DFT results

Q: What does PET-MAD-S 1.6 (machine-learned potential) give for ReTaSi in Ima2, no. 46 ((100) biaxial strain, ε = +1.5%)?
A: The cell volume per atom is 15 A^3/atom.

Task: estimate the r2SCAN result for GeSi3C3Sn in Cm (+0.75% biaxial strain in the (001) plane).
Answer: cell volume per atom 14 A^3/atom

Task: estimate the SevenNet-l3i5 (machine-learned potential) result for Ga4Cu4NiIr in P4mm, no. 99 (-1.5% [001] uniaxial strain).
Answer: cell volume per atom 13 A^3/atom

Q: What does r2SCAN give for NbTaAsP in Cm, no. 8 (-1.2% [010] uniaxial strain)?
A: The cell volume per atom is 17 A^3/atom.

Task: estimate the LDA result for Ge4N4OS in Cm, no. 8 ((001) biaxial strain, ε = -1%).
Answer: cell volume per atom 14 A^3/atom

Task: estimate the PBEsol result for SnSiC2 in P6_3mc, no. 186 ((0001) biaxial strain, ε = -1.6%).
Answer: cell volume per atom 13 A^3/atom

Q: What does PBE give for Mn2La2O3Se2 in I4/mmm, no. 139 (AFM stacking of FM (101) layers)?
A: The cell volume per atom is 18 A^3/atom.

Task: estimate the r2SCAN result for BiNaPI in R3m, no. 160.
Answer: cell volume per atom 30 A^3/atom

Q: What does PBE give for InGaN2 in P3m1 (-1% uniaxial strain along [0001])?
A: The cell volume per atom is 14 A^3/atom.

Q: What does MACE-MPA-0 (machine-learned potential) give for Al4Ni3Pt in P4/mmm, no. 123 ((001) biaxial strain, ε = +1.6%)?
A: The cell volume per atom is 13 A^3/atom.

Task: estimate the PBE result for cubic perovskite BaMoO3 in Pm-3m.
Answer: cell volume per atom 14 A^3/atom

Task: estimate the PBEsol result for AlInN2 in P3m1, no. 156 (-1.5% [0001] uniaxial strain).
Answer: cell volume per atom 13 A^3/atom

Q: What does PBE give for Ca2In2AsSb in P4mm, no. 99?
A: The cell volume per atom is 30 A^3/atom.

Q: What does rev-vdW-DF2 give for TiReS4 in P-6m2?
A: The cell volume per atom is 18 A^3/atom.

Task: estimate the rigid-ion Morse (force field) result for Zn3MgO4 in Pm, no. 6.
Answer: cell volume per atom 12 A^3/atom

Q: What does r2SCAN give for Al3GaZn6O12 in Cm, no. 8 ((001) biaxial strain, ε = +2%)?
A: The cell volume per atom is 11 A^3/atom.

Q: What does PBEsol give for NiSi3P4 in I-42m, no. 121?
A: The cell volume per atom is 17 A^3/atom.
Measurements on it find a volume of 17.22 Å³/atom (diffraction).

Q: What does PBEsol give for WTiO5 in Pm, no. 6 (5 GPa)?
A: The cell volume per atom is 11 A^3/atom.

Q: What does TPSS give for cubic tantalum mononitride?
A: The cell volume per atom is 11 A^3/atom.
Experiment gives TaN (P6/mmm) a volume of 11.31 Å³/atom (diffraction).

Q: What does PBE give for Al2Mg3N4 in C2/c, no. 15 ((100) biaxial strain, ε = +3%)?
A: The cell volume per atom is 11 A^3/atom.

Task: estimate the PBE result for ZnMg5O6 in P31m, no. 157.
Answer: cell volume per atom 12 A^3/atom

Q: What does PBE give for Zn2CdMg3O6 in Pm, no. 6?
A: The cell volume per atom is 13 A^3/atom.

Task: estimate the PBE result for GaAl in R-3m (+1.5% biaxial strain in the (10-10) plane).
Answer: cell volume per atom 18 A^3/atom

Q: What does r2SCAN give for InAl3N4 in I4/mmm, no. 139 (-1.2% [001] uniaxial strain)?
A: The cell volume per atom is 9 A^3/atom.

Task: estimate the SCAN result for AlInSb2 in R3m, no. 160 ((0001) biaxial strain, ε = +0.75%).
Answer: cell volume per atom 32 A^3/atom

Task: estimate the PET-OMAD-S (machine-learned potential) result for SbTe4 in P4/mcc, no. 124.
Answer: cell volume per atom 31 A^3/atom

Task: estimate the CHGNet 0.3.0 (machine-learned potential) result for Sn3TiO8 in I-42m, no. 121.
Answer: cell volume per atom 12 A^3/atom

Task: estimate the r2SCAN result for Sn2AuSb2 in Aea2, no. 41 ((001) biaxial strain, ε = -2%) (remark: doubtful: it relaxed to a cell whose proportions differ from the given one's by over 8%).
Answer: cell volume per atom 27 A^3/atom

Task: estimate the PBEsol result for TiZrHf2N4 in P2/m, no. 10 ((100) biaxial strain, ε = -1%).
Answer: cell volume per atom 11 A^3/atom

Q: What does MACE-MPA-0 (machine-learned potential) give for α-quartz silicon dioxide?
A: The cell volume per atom is 13 A^3/atom.
In the lab, it shows a volume of 12.58 Å³/atom (diffraction).

Q: What does SevenNet-l3i5 (machine-learned potential) give for NiPtFeMn in Pmmm, no. 47?
A: The cell volume per atom is 13 A^3/atom.

Task: estimate the LDA result for Al2Zn2S5 in P-3m1, no. 164.
Answer: cell volume per atom 17 A^3/atom